{"compound": "ordered PbS0.8Se0.2", "space_group": "#119", "method": "B3LYP", "calculated Eg [eV]": 1.54}
{"compound": "ZnTe", "space_group": "P6422", "method": "hybrid DFT (HSE06)", "calculated Eg [eV]": 1.33, "measured": "ZnTe (cubic, F-43m): band gap = 2.26 eV (300 K)"}
{"compound": "Co2NiCu intermetallic", "space_group": "#44", "method": "DFT (r2SCAN)", "calculated Eg [eV]": 0.00}
{"compound": "15R-ZnS", "method": "AM05+U", "calculated Eg [eV]": 2.74, "measured": "ZnS (β, zincblende, F-43m): band gap = 3.84 eV"}
{"compound": "BiOI", "system": "sheet, +2% uniaxial strain along a shortest lattice vector", "method": "RPBE", "calculated Eg [eV]": 1.64}
{"compound": "AlBN2", "space_group": "#156", "system": "-3% (0001) biaxial strain", "method": "DFT (r2SCAN)", "calculated Eg [eV]": 3.63}
{"compound": "scandium gallium aluminum phosphide (ScGaAl2P4)", "space_group": "#123", "method": "DFT (PBE)", "calculated Eg [eV]": 0.00}
{"compound": "ordered PbSe0.5Te0.5", "space_group": "#166", "system": "+1% (0001) biaxial strain", "method": "PBEsol0", "calculated Eg [eV]": 1.49, "measured": "unstrained PbSe0.5Te0.5 (alloy, Fm-3m): band gap = 0.3 eV (300 K, optical gap)"}
{"compound": "ordered Al0.75In0.25N", "space_group": "#221", "system": "-3% strain along [110], no Poisson relaxation", "method": "PBE0@PBE", "calculated Eg [eV]": 4.08}
{"compound": "LiFeBiNbO6", "space_group": "Pm", "method": "DFT (PBEsol)", "remark": "doubtful", "calculated Eg [eV]": 0.48}
{"compound": "famatinite-type Ga0.75Al0.25As", "system": "+1.5% biaxial strain in (100), no Poisson relaxation", "method": "HSE06@PBE", "calculated Eg [eV]": 1.28, "measured": "Ga0.75Al0.25As (alloy, F-43m): band gap = 1.81 eV (film, 300 K, direct, reflectivity)"}
{"compound": "Sn3PtSe8", "space_group": "P-3m1", "system": "+1.6% biaxial strain in the (0001) plane", "method": "PBE0", "calculated Eg [eV]": 1.12}